ordered Ta₀.₅Nb₀.₅W [P2/m] by MACE-MPA-0 (machine-learned potential) -> G_VRH 92.81 GPa, Hill Young's modulus EH 251.5 GPa
Ni₃Sn₄ [C2/m], at 1.5 GPa by GGA-PBE -> average volume per atom 18.1 A^3/atom; vs measured: Ni3Sn4 (C2/m) at ambient pressure: volume 17.86 Å³/atom (diffraction)
CoGaAl [F4̄3m] by SevenNet-l3i5 (machine-learned potential) -> lowest optical phonon frequency at Γ (imaginary shown as negative) 189.7 1/cm
Gd₂AuSb₄ [P4̄m2] by SevenNet-0 (machine-learned potential) -> lowest optical phonon frequency at Γ (imaginary shown as negative) 28.39 1/cm
Zr₂W₃N₅ [I4/mmm] by PET-OMat-S (machine-learned potential) (remark: without LO-TO splitting) -> highest optical phonon frequency at Γ 621 1/cm
ZrMoTe4 [P-6m2], +4.5% biaxial strain in the (0001) plane, other dimensions held by rev-vdW-DF2 -> computed Eg 0.00 eV
ordered Mg₀.₅Zn₀.₅WO₄ [P2], +0.5% uniaxial strain along [001] by PET-OMAD-S (machine-learned potential) -> strain energy per atom 0.180 meV/atom, tension-positive uniaxial stress 1.025 GPa
Rh₂NiCu [Cm], +1.5% uniaxial strain along [100], other dimensions held by r2SCAN meta-GGA -> DOS near EF (about ±0.2 eV) 1.381 states/eV per atom, Fermi velocity averaged over the Fermi surface 2.178 10⁵ m/s